Computed values

Measurements on SrF2 (Fm-3m) find a volume of 16.26 Å³/atom (diffraction).
Q: What does LDA give for cubic strontium difluoride (Fm-3m, cubic)?
A: The volume is 15 Å³ per atom.

Q: What does PET-OMAD-S (machine-learned potential) give for GaAl2PAs2 (P3m1)?
A: The formation energy is -0.4 eV per atom.